Simulation summary

Compound	Symmetry	Case	observed	Functional	Remark	Volume per atom [Å^3/atom]
trigonal Hg4SSeTe2	P3m1, No. 156	-	-	Stillinger-Weber (force field)	-	29.9
rhombohedral Hf2ZrC2	R-3m, No. 166	-	-	LDA	-	14.5
fluorite-type PtSn2	-	+2.4% biaxial strain in the (110) plane	unstrained PtSn2 (Fm-3m): volume = 22.19 Å³/atom (diffraction)	optB88-vdW	-	24.9
tetragonal Cu2GeSiAs4	I-42m, No. 121	-	-	GGA-PBEsol	-	20.4
NbGaF6	P312	+1.6% biaxial strain in the (0001) plane	-	SevenNet-0 (machine-learned potential)	doubtful: it relaxed to a cell whose proportions differ from the given one's by over 8%	19.3
trigonal Pb5SnS5Se	P3m1, No. 156	+2.4% biaxial strain in the (0001) plane	-	LDA	-	26.1
tetragonal Zr2PdPtCu2In2	P-4m2, No. 115	-	-	GGA-PBEsol	-	16.8
tetragonal Mg2CuInSe4	I-42m, No. 121	-	-	r²SCAN	-	25.4
monoclinic Be2Ge2PAs3	C2, No. 5	-	-	r2SCAN+D3(BJ)	-	18.9
tetragonal BeAg2TiSe4	I-4, No. 82	-	-	PET-OMat-S (machine-learned potential)	-	23.8
rhombohedral Al2PbBr6	R3, No. 146	-	-	vdW-DF2	-	36.3
cubic Tl3VSe4	I-43m, No. 217	-	-	LDA	-	26.6